Ga2TeSe (P3m1) by PBE+D3(BJ) → calculated E_g (direct) 0.331 eV; vs expt.: GaTe0.5Se0.5 (alloy, monoclinic, C2/m): band gap = 1.8 eV (nanostructure, photoluminescence)
AlGaIn2N4 (Cm, no. 8) by HSE06@PBE → calculated E_g (direct) 1.771 eV
hexagonal zinc thioindate (P6_3mc, no. 186) by PBEsol0 → calculated E_g (direct) 1.684 eV; vs expt.: band gap = 2.46 eV (powder, diffuse reflectance)
GST225(010) slab (Cm, no. 8), t_film = 12.2 Å by HSE06 hybrid DFT → calculated E_g (direct) 0.817 eV; vs expt.: bulk Ge2Sb2Te5 (hexagonal, P-3m1): optical gap = 0.5 eV
t-tellurium(10-11) slab, t_film = 9.5 Å by HSE06 hybrid DFT → calculated E_g (direct) 0.367 eV; vs expt.: bulk Te (P3121): band gap = 0.34 eV (crystalline Te)
GaInO3(0001) slab (R-3, no. 148), t_film = 14.1 Å by vdW-DF-C09 → calculated E_g (direct) 1.728 eV; vs expt.: bulk GaInO3 (β-Ga2O3 type, C2/m): band gap = 3.3 eV (approximate)
chalcopyrite zinc germanium diphosphide(110) slab, t_film = 5.8 Å by HSE03 → calculated E_g (direct) 0.844 eV; vs expt.: bulk ZnGeP2 (chalcopyrite, I-42d): smallest direct gap = 2.37 eV (298 K)
γ-GaSe (R3m), sheet, 1 layer by vdW-DF → calculated E_g (direct) 2.278 eV; vs expt.: GaSe (R3m): band gap = 3.0 eV (film, doped, 2 layers, 77 K, Scanning tunnelling spectroscopy)
ruthenium diselenide (Pa-3, no. 205) by HSE06@PBE → calculated E_g (direct) 1.109 eV
brucite MgH2O2 (P-3m1), sheet, 5 layers by PBE+D3 → calculated E_g (direct) 4.208 eV
rock-salt CdS (Fm-3m), (110) surface, 13.3 Å film by r2SCAN meta-GGA → calculated E_g (direct) 0.330 eV; vs expt.: bulk CdS (P63mc): band gap = 2.4 eV (295 K)
AlGa2In2As5(010) slab (Cm, no. 8), t_film = 8.2 Å by HSE06@PBE → calculated E_g (direct) 1.859 eV
Ge2SSe (P21/m), sheet, 3 layers by DFT-LDA → calculated E_g (direct) 1.114 eV; vs expt.: bulk Ge2SSe (alloy, Pnma): smallest direct gap = 1.38 eV (polarised absorption and photoreflectance)
boron nitride (P-6m2, no. 187) by rVV10 → calculated E_g (direct) 4.466 eV; vs expt.: BN (hexagonal (layered), P63/mmc): smallest direct gap = 6.42 eV (film, 300 K, photocurrent excitation spectroscopy)
alpha-germanium(II) selenide (Pnma, no. 62) by PBE0@PBE → calculated E_g (direct) 2.051 eV; vs expt.: smallest direct gap = 1.21 eV (orthorhombic layered, 300 K, photoreflectance)
hafnium titanate(010) slab (P2_1/m, no. 11), t_film = 5.5 Å by GLLB-SC → calculated E_g (direct) 6.011 eV
LaSi2NbO8(100) slab (I-4m2, no. 119), t_film = 10.4 Å by HSE06@PBE → calculated E_g (direct) 4.346 eV
α-cristobalite silicon(IV) oxide(001) slab (P4_12_12, no. 92), t_film = 5.3 Å by HSE06@PBE → calculated E_g (direct) 5.145 eV; vs expt.: bulk SiO2 (P42/mnm): optical gap = 8.75 eV (single crystal, 290 K, optical absorption threshold)
Hf2PS2Cl (Pm), sheet, 2 layers by PBE+D3(BJ) → calculated E_g (direct) 0.294 eV
Sn3S5Se (R3) by HSE06@PBE → calculated E_g (direct) 2.059 eV
BiSbTe3 (P2/m, no. 10), 2D sheet, 1L by DFT-LDA → calculated E_g (direct) 1.046 eV
monoclinic digallium trisulfide(010) slab (Cc, no. 9), t_film = 12.6 Å by PBE0@PBE → calculated E_g (direct) 3.834 eV; vs expt.: bulk Ga2S3 (monoclinic, Cc): band gap = 3.05 eV (single crystal, 300 K, thermoreflectance)
Pb3CdTe4 (R-3m), (11-20) surface, 4.5 Å film by DFT (PBEsol) → calculated E_g (direct) 1.243 eV
HgZnSTe(11-20) slab (P3m1, no. 156), t_film = 8.6 Å by HSE06+D3(BJ) → calculated E_g (direct) 2.016 eV